With r2SCAN, we obtain for Ba2CoO4 in Pnma a density ρ of 5.62 g cm⁻³, an E_compound − E_competing phases of -11 meV per atom and a cohesive energy (E_coh) of 5.17 eV per atom.
With r2SCAN, we obtain for trigonal V6C5 a mean atomic volume of 9.7 Å3/atom. When V6C5 (P3112) is measured, the volume is 9.79 Å³/atom (diffraction).